DFT results

Task: estimate the PBE result for monoclinic ordered Ga0.375Al0.625N (Cm, No. 8) (biaxially strained by -0.5% in the (001) plane).
Answer: computed Eg^dir 3.395 eV

Task: estimate the PET-OMAD-S+D3(BJ) (machine-learned potential) result for InGaSe2 (R3m) (+3% uniaxial strain along [1-100]).
Answer: volume per atom 25.3 Å³/atom

In the lab, unstrained Ag (P63/mmc) shows a volume of 17.81 Å³/atom (diffraction).
Q: What does r2SCAN give for hcp Ag (P63/mmc) (+1% uniaxial strain along [0001])?
A: The volume per atom is 17.4 Å³/atom.

Task: estimate the PBE result for hexagonal K5AgS3 (P-62m, No. 189) (remark: doubtful: it includes the strain energy of another functional's geometry).
Answer: formation energy -0.82 eV per atom

Q: What does r2SCAN give for 3R-CuInO2 (+2.25% (0001) biaxial strain, out-of-plane dimension fixed)?
A: The lowest zone-centre optic mode frequency (negative when imaginary) is 126.9 cm^-1.

Q: What does MACE-MPA-0 (machine-learned potential) give for rhombohedral CdZn6O7 (R3m, No. 160)?
A: The VRH shear modulus G is 35.62 GPa, the modulus of elasticity (Hill average) is 97.17 GPa, the single-crystal elastic constant C11 is 178.5 GPa, the single-crystal elastic constant C12 is 89.63 GPa, the single-crystal elastic constant C13 is 81.88 GPa and the single-crystal elastic constant C33 is 209.2 GPa.

Task: estimate the r2SCAN+D3(BJ) result for tetragonal ScTaO4 (P-4m2, No. 115).
Answer: formation energy -3.38 eV per atom

Task: estimate the GFN1-xTB (tight binding) result for trigonal Ge5Si (P3m1, No. 156) (pressure: 1 GPa).
Answer: lowest zone-centre optic mode frequency (negative when imaginary) 47.31 cm^-1

Task: estimate the SCAN result for rhombohedral Mn2CoCuSb2 (R3m, No. 160).
Answer: average DOS within approximately ±0.2 eV of the Fermi level 0.322 states/eV per atom, spin polarization near the Fermi level 69.47 % and largest atomic spin magnetic moment 4.035 Bohr magnetons

Q: What does PBE give for hexagonal HfGa2 (P6/mmm, No. 191)?
A: The mass density is 10.07 g/cm3.

Q: What does PBEsol give for a sheet of Bi3SbTe6?
A: The unit cell dimension a is 4.314 Å, the unit-cell edge length b is 7.491 Å, the ⟨dNN⟩ is 3.041 Å and the vertical height h between the lowest and highest atoms is 7.482 Å.

Q: What does PBEsol give for tetragonal ordered PbHf0.5Ti0.5O3 (P4mm, No. 99) (remark: doubtful)?
A: The conduction-band effective mass is 0.47 m₀.

Q: What does PBE give for Ge2SnTiO6 (P4/mmm)?
A: The formation energy is -1.50 eV per atom.

Q: What does r2SCAN give for hexagonal ZrWN2 (P-6m2, No. 187)?
A: The computed E_gap is 0.00 eV.

Task: estimate the PBEsol result for hexagonal KNbSe2 (P63/mmc, No. 194) (biaxially strained by -1% in the (0001) plane).
Answer: E_strained − E_unstrained 2.323 meV atom⁻¹ and half-trace of the in-plane stress tensor (compression negative) -1.480 GPa

Q: What does PBE give for orthorhombic YScSb4 (Amm2, No. 38) (biaxially strained by -2.4% in the (100) plane)?
A: The volume per atom is 26.1 Å³/atom.